GGA-PBEsol predicts that trigonal B$_{2}$NAs (P3m1, no. 156) (in the unit cell of B$_{2}$NP) has a density of states within about 0.2 eV of the Fermi level of 0.085 states/eV per atom.
GGA-PBE predicts that monoclinic indium scandium aluminum nitride (In$_{2}$ScAlN$_{4}$) (Cm, no. 8) (uniaxial strain ∥ [100]: -1%) has a volume of 14.2 Å³/atom.
PBE+D3(BJ) predicts that trigonal VSnS$_{2}$Se$_{2}$ (P3m1, no. 156) (+1% biaxial strain parallel to (0001)) has a volume of 21.6 Å³/atom.
GGA-PBEsol gives Ba2TiZrO6 (Fm-3m) a volume of 13.6 Å³/atom.
r²SCAN predicts that YAlN2 (I41/amd) (on the lattice of YScN2) (remark: without LO-TO splitting) has a highest zone-center phonon frequency of 494 cm-1.
GGA-PBE predicts that cubic TaSi$_{3}$Ge$_{4}$ (P-43m, no. 215) (remark: without LO-TO splitting) has a highest zone-center phonon frequency of 348 cm-1.
GGA-PBEsol gives HfTa3NbC5 (I4mm) (+1.5% biaxial strain in the (100) plane) a lattice constant c of 22.68 Å, a density of 12.70 g/cm³, a mean distance to the nearest neighbour of 2.240 Å, a shortest distance from Ta to its first shell of neighbours of 2.230 Å, a longest distance from Ta to its first shell of neighbours of 2.265 Å and a strain normal to the (100) plane of -0.869 %.
LDA predicts that tetragonal intermetallic Ni$_{9}$GaAl$_{2}$ (P4/mmm, no. 123) (uniaxial strain ∥ [100]: +1%) has a largest spin moment on one atom of 0.116 μB, an energy relative to the unstrained cell of 0.450 meV/atom and a uniaxial stress, positive in tension of 1.383 GPa.
GGA-PBEsol predicts that a sheet of PtTe2 (+2.25% uniaxial strain along a shortest lattice vector, other dimensions held) has an electron affinity of 4.10 eV.
SevenNet-0 (machine-learned potential) predicts that trigonal K$_{2}$Ge$_{2}$Si$_{2}$O$_{7}$ (P-3m1, no. 164) has a bulk modulus of 47 GPa.
LDA predicts that monoclinic AlBN$_{2}$ (C2/m, no. 12) (remark: doubtful: it includes the strain energy of another functional's geometry) has a formation energy of -1.12 eV/atom.
LDA gives trigonal vanadium tin telluride (VSnTe$_{4}$) (P3m1, no. 156) (non-spin-polarized) a density of states within about 0.4 eV of the Fermi level of 0.966 states/eV per atom.
GGA-PBE predicts that orthorhombic tantalum niobium cobalt germanide (Ta$_{2}$NbCo$_{3}$Ge$_{3}$) (Ima2, no. 46) has a lattice constant a of 7.520 Å, a lattice constant b of 10.89 Å and a lattice constant c of 6.277 Å.
GGA-PBE gives cubic intermetallic MoFe$_{2}$Al (Fm-3m, no. 225) (remark: not the ground state) a bulk modulus of 226 GPa.
GGA-PBE predicts that SmFe2Pb2 (I4/mmm) has a density of states within about 0.2 eV of the Fermi level of 2.542 states/eV per atom, a spin polarisation near the Fermi level of 76.82 % and a largest spin moment on one atom of 5.635 μB.
PBE+SOC gives GaAlAs2 (P-4m2) (-4.5% biaxial strain in the (001) plane) a calculated band gap of 0.88 eV.
GW (G0W0@PBE) predicts that cubic CdSe (F-43m, no. 216) (+2% biaxial strain parallel to (001)) has a calculated smallest direct gap of 1.136 eV. When unstrained CdSe (sphalerite, F-43m) is measured, the band gap is 1.7 eV (300 K, direct).
GGA-PBEsol gives trigonal InAl$_{2}$Sb$_{2}$As (P3m1, no. 156) an elastic constant C33 of 102.9 GPa and an elastic constant C44 of 24.28 GPa.
GGA-PBEsol predicts that hexagonal silver beryllium antimonide (AgBeSb) (P6$_{3}$mc, no. 186) has a density of states within about 0.2 eV of the Fermi level of 0.104 states/eV per atom, a shear modulus (Hill average) of 23.15 GPa, a Young's modulus (Hill average) of 61.38 GPa, an elastic constant C11 of 100.8 GPa, an elastic constant C12 of 55.22 GPa and an elastic constant C13 of 29.03 GPa.
PBE+D3(BJ) gives orthorhombic niobium tungsten molybdenum sulfide (NbWMo$_{2}$S$_{8}$) (Imm2, no. 44) (remark: doubtful) a density of states within about 0.4 eV of the Fermi level of 0.230 states/eV per atom.
GGA-PBE gives Sn3Ge (P-4m2) (-0.8% biaxial strain in the (001) plane) (remark: without LO-TO splitting) a highest zone-center phonon frequency of 200 cm-1.
GGA-PBEsol gives rhombohedral lithium tantalum niobium oxide (Li$_{2}$TaNbO$_{6}$) (R3, no. 146) (uniaxial strain ∥ [11-20]: -0.8%) a lattice constant c of 13.82 Å, a density of 6.090 g/cm³, a mean distance to the nearest neighbour of 1.927 Å, a shortest distance from Li to its first shell of neighbours of 2.019 Å, a longest distance from Li to its first shell of neighbours of 2.280 Å and a mean transverse strain of 0.178 %.
GGA-PBEsol gives rhombohedral cesium neodymium telluride (CsNdTe$_{2}$) (R-3m, no. 166) a volume of 40.1 Å³/atom. Measurements on CsNdTe2 (R-3m) find a volume of 40.78 Å³/atom (diffraction).
rVV10 predicts that orthorhombic SnF$_{2}$Br$_{2}$ (Cmmm, no. 65) (+2.4% equibiaxial strain in (010), other strain components zero) (remark: doubtful) has a hole mass (harmonic mean over directions) of 4.548 m_e.
r²SCAN predicts that monoclinic YScSi$_{2}$O$_{7}$ (C2, no. 5) has a hole mass (harmonic mean over directions) of 2.424 m_e.
HSE06@PBE predicts that phenacite-type Ge$_{3}$N$_{4}$ (-1% biaxial strain parallel to (0001)) has a calculated smallest direct gap of 3.355 eV.
GGA-PBEsol gives Ba2NbSnO6 (P4/mmm) a formation energy of -2.63 eV/atom.
GGA-PBEsol predicts that orthorhombic indium gallium aluminum arsenide (InGaAlAs$_{3}$) (Pmm2, no. 25) has a calculated band gap of 0.39 eV.
LDA predicts that HfMo2ReS8 (P3m1) has a density of states within about 0.4 eV of the Fermi level of 0.281 states/eV per atom and a largest spin moment on one atom of 0.000 μB.
rev-vdW-DF2 predicts that orthorhombic tin bismuth tantalum oxide (Sn$_{2}$BiTaO$_{6}$) (Pmm2, no. 25) has a formation energy of -1.83 eV/atom.
r2SCAN+D3(BJ) predicts that trigonal WMoSe$_{3}$Te (P3m1, no. 156) (-2.4% biaxial strain parallel to (0001)) has a calculated smallest direct gap of 1.208 eV.
MS2 predicts that monoclinic intermetallic NiAl$_{4}$ (C2/m, no. 12) has a volume of 14.6 Å³/atom.